Simulation summary

compound & space group & system & experimental value & functional & remark & energy of formation [eV per atom] \\
\hline
Ga4In3Al5Te2Se10 & - & isolated sheet & - & DFT (PBEsol) & - & -0.51 \\
NiPt3Si4 & Pmc21, orthorhombic & - & - & DFT (PBEsol) & - & -0.66 \\
WMoSi4 & Cmmm & - & - & optB88-vdW & doubtful: it includes the strain energy of another functional's geometry & -0.26 \\
AuPt2 & C2/c, monoclinic & - & - & r2SCAN meta-GGA & - & 0.07 \\
Sb2O3 & P21/c, monoclinic & - & Sb4O6 (senarmontite, Fd-3m): formation enthalpy -344.3 kcal/mol (298 K) & PBE+D3(BJ) & - & -1.29 \\
spinel Ga2ZnO4 & - & - & - & revPBE & doubtful: it includes the strain energy of another functional's geometry & -1.60 \\
ZrHfGeSi3N8 & Pm, monoclinic & - & - & DFT (PBEsol) & - & -0.95 \\
InSc2 & P63/mmc, hexagonal & - & - & PBE+D2 & doubtful: it includes the strain energy of another functional's geometry & -0.35 \\
KNa2TaNb2O9 & Pm & - & - & MACE-MPA-0+D3(BJ) (machine-learned potential) & - & -2.70 \\
Ca2SrBa3K2 & R3m, rhombohedral & - & - & DFT (PBE) & - & 0.12 \\
Sn3Ge3Se3TeS2 & Amm2, orthorhombic & - & - & PET-OMAD-S (machine-learned potential) & - & -0.28 \\
VTeSe & P3m1 & - & - & PBE+D3(BJ) & - & -0.50 \\
BiAgK2 & Cmcm, orthorhombic & - & - & vdW-DF-cx & - & -0.34 \\
MoWP2As2 & Cm, monoclinic & - & - & PET-MAD-S 1.6 (machine-learned potential) & - & -0.29 \\
Al5V2 & P4/mbm, tetragonal & - & - & DFT (PBE) & doubtful: it includes the strain energy of another functional's geometry & -0.20 \\
Ni3SnO4 & - & sheet & - & DFT (PBE) & - & -0.71 \\
Sn2SiGeO8 & I-4, tetragonal & - & - & DFT (PBE) & - & -1.76 \\
Ge2SSe & P21/m, monoclinic & isolated sheet, 1 layer & - & DFT-LDA & doubtful: it includes the strain energy of another functional's geometry & -0.13 \\
Al2NiTa & I-4m2, tetragonal & - & - & DFT-LDA & - & -0.22 \\
RhIrO4 & Cmmm, orthorhombic & - & - & MACE-MPA-0 (machine-learned potential) & - & -0.95 \\
MoAs & P63/mmc & - & - & DFT (PBEsol) & - & -0.27 \\
WAs2 & C2/m, monoclinic & - & - & PET-MAD-S 1.6 (machine-learned potential) & - & -0.08 \\
InSe & Pnnm & - & InSe (phase not stated): formation enthalpy -28 kcal/mol, or -0.607 eV/atom (298 K) & DFT-LDA & doubtful: it relaxed to a cell whose proportions differ from the given one's by over 8% & -0.49 \\
NbTi2CN2 & Immm, orthorhombic & - & - & DFT (PBEsol) & - & -1.45 \\
Sb4S3Te2Se & Pm, monoclinic & - & - & MACE-MPA-0+D3(BJ) (machine-learned potential) & - & -0.25 \\
AgNaO & F-43m, cubic & - & - & PBE+D3(BJ) & doubtful: it includes the strain energy of another functional's geometry & -0.56 \\
WSiC2 & P3m1, trigonal & - & - & r2SCAN+rVV10 & - & 0.16 \\
Co3Ti3SiGe2 & P-6, hexagonal & - & - & DFT (PBE) & - & -0.66 \\
Al8CuPt2Co & Cmmm, orthorhombic & - & - & PET-OMat-S (machine-learned potential) & - & -0.42 \\
AlGa4P5 & Imm2, orthorhombic & - & - & revPBE & doubtful: it includes the strain energy of another functional's geometry & -0.45 \\
ScTlSe2 & R-3m & - & - & PET-OMAD-S (machine-learned potential) & - & -1.25 \\
full-Heusler MnCo2Si & - & - & formation enthalpy -169.6 kJ/mol, or -0.4394 eV/atom (powder, 298 K, high-temperature direct synthesis calorimetry) & MACE-MPA-0 (machine-learned potential) & - & -0.45 \\